Computed values

GLLB-SC predicts that cubic Cs3Sb (space group Fm-3m) (+2.4% uniaxial strain along [110]) (remark: doubtful) has a hole mass (harmonic mean over directions) of 0.900 m_e.
GGA-PBE predicts that monoclinic SnZn6SeTe6 (space group Cm, #8) has a formation energy of -0.37 eV/atom.
revPBE gives tetragonal LMP (LiMnPO4) (space group P-421m, #113) (remark: not the ground state) a largest spin moment on one atom of 4.632 μB and an energy relative to the I-4 order of 30.97 meV/atom. Experiment gives LiMnPO4 (Pnma) an ordered moment of 4.29 μB (for Mn).
GGA-PBEsol gives trigonal ordered In0.25Al0.75N (space group P3m1, #156) (at a pressure of 5 GPa) an electron effective mass of 0.28 m_e.
PBE+D3(BJ) predicts that monoclinic Hf2ZrTiS8 (space group P2/m, #10) has a lowest optical phonon at the zone centre (negative if imaginary) of 23.76 cm⁻¹.
PET-OMAD-S+D3(BJ) (machine-learned potential) gives monoclinic Mo2SSe2Te (space group Cm, #8) a formation energy of -0.66 eV/atom.
LAK predicts that Ba2HfZrO6 (space group Fm-3m) (at 3 GPa) (remark: doubtful) has a hole mass (harmonic mean over directions) of 1.292 m_e.
r²SCAN gives δ-titanium dihydride (space group Fm-3m, #225) (-2.4% uniaxial strain parallel to [111]) a density of states within about 0.2 eV of the Fermi level of 0.447 states/eV per atom, a mean Fermi velocity of 2.184 10⁵ m/s, an energy relative to the unstrained cell of -1.972 meV/atom and a uniaxial stress, positive in tension of 1.110 GPa.
GGA-PBE predicts that tetragonal ordered Sn0.1Si0.4Ge0.5 (space group I-4m2, #119) (remark: doubtful: the gap is so narrow that the bands may be inverted) has an electron effective mass of 0.22 m_e.
GGA-PBEsol predicts that La2AuAgSb4 (space group P-4m2) has a density of states within about 0.2 eV of the Fermi level of 0.281 states/eV per atom.
GGA-PBEsol predicts that hexagonal-diamond Ge (space group P63/mmc) (+1.6% uniaxial strain along [11-20]) has a volume of 23.2 Å³/atom. In the lab, unstrained Ge (Fd-3m) shows a volume of 22.64 Å³/atom (298 K, diffraction).
HSEsol gives a two-dimensional crystal of ordered MoS0.5Se1.5 (uniaxial strain of +1% in the sheet plane, transverse to the shortest primitive vector) (remark: doubtful) an electron affinity of 3.69 eV.
GGA-PBE predicts that cubic Ti3SiC4 (space group P-43m, #215) (remark: doubtful: it includes the strain energy of another functional's geometry) has a formation energy of -0.09 eV/atom.
GGA-PBEsol predicts that monoclinic Zn2GeSiN4 (space group P21, #4) (under biaxial strain of +1% in the (001) plane) has a calculated smallest direct gap of 2.708 eV.
SCAN predicts that cubic ordered Ge0.5Si0.5O2 (space group F-43m, #216) has an electron effective mass of 0.48 m_e.
GGA-PBE gives wurtzite zinc sulphide (space group P63mc, #186) (initialized in the wurtzite phase) a formation energy of -0.80 eV/atom. Experiment gives ZnS (F-43m) a formation enthalpy of -1.0674 eV/atom (298 K, more stable of two crystalline forms).